Hf2Ti2Te3Se3 (space group #6) (1/1 SL) was studied in PBEsol, where its calculated bandgap energy equals 0.00 eV.

Within r2SCAN+D3(BJ), TaNbS4 (space group #156) (2/2 SL) is found to have a calculated bandgap energy of 0.00 eV.

Within HSE06, SrCaCo4Ga4 (space group #22) (1/1 SL) is found to have a calculated bandgap energy of 0.40 eV.

Within PBEsol, CoNiAu2Cu2In2 (space group P-4m2) (1 + 1 superlattice) (remark: not the ground state) is found to have a calculated bandgap energy of 0.00 eV.

Mo2RhCu5 (space group #38) was studied in r2SCAN+SOC, where its calculated bandgap energy equals 0.00 eV.

In experiments on InSn (phase not stated), the band gap is 0 eV (a metal, no gap). Within GW (G₀W₀@PBEsol), InSn (space group #187) (1/1 SL) is found to have a calculated bandgap energy of 0.00 eV.

Within PBEsol, TiCdMg2 (space group #123) is found to have a calculated bandgap energy of 0.00 eV.

Within r2SCAN, Pt2CuIn (space group #139) is found to have a calculated bandgap energy of 0.00 eV.

In experiments on KTaO3 (Pm-3m), the band gap is 3.6 eV (n-type). cubic potassium tantalate was studied in HSE06, where its calculated bandgap energy equals 3.59 eV.

Within r2SCAN, Pb2Sn4S4TeSe (space group #8) (2/2 SL) is found to have a calculated bandgap energy of 1.15 eV.

Within LDA, NbSe (space group P-6m2) is found to have a calculated bandgap energy of 0.00 eV.

niobium monosulfide (space group #187) was studied in HSE06, where its calculated bandgap energy equals 0.00 eV.

Within SOGGA, Pd4Al3Ga3 (space group #13) (2/2 SL) is found to have a calculated bandgap energy of 0.00 eV.

Within TPSSh, SnGeS4 (space group #82) (1/1 SL) is found to have a calculated bandgap energy of 3.07 eV.

Co2CuAl2 (space group #107) was studied in HSE06, where its calculated bandgap energy equals 0.00 eV.

Within GW (G₀W₀@r2SCAN), Rb4ZnCdPbSn (space group #8) is found to have a calculated bandgap energy of 0.80 eV.

When DyVO4 (I41/amd) is measured, the band gap is 3.65 eV (powder, diffuse reflectance). Within HSE06, DyVO4 (space group I41/amd) (remark: doubtful) is found to have a calculated bandgap energy of 3.92 eV.

Experimentally, Lu2O3 (Ia-3) has a band gap of 5.5 eV. Within r2SCANh, A-type lutetium oxide is found to have a calculated bandgap energy of 5.47 eV.

Within r2SCAN, FeCo2Pt2Pd3 (space group P4/nmm) (2 + 2 superlattice) is found to have a calculated bandgap energy of 0.00 eV.

SrLu2H8 (space group P4/mmm) was studied in HSE06, where its calculated bandgap energy equals 0.25 eV.

CaYSeS (space group P4mm) (2 + 2 superlattice) was studied in rMS-RPBEl, where its calculated bandgap energy equals 0.00 eV.

Within PBEsol, BaCaAg (space group #63) is found to have a calculated bandgap energy of 0.00 eV.

A two-dimensional (2D) nanosheet of zinc metastannate (parallel-stacked bilayer, O on top of O) was studied in LDA, where its calculated bandgap energy equals 0.00 eV.

NdCo2Cd (space group #51) was studied in r2SCAN, where its calculated bandgap energy equals 0.00 eV.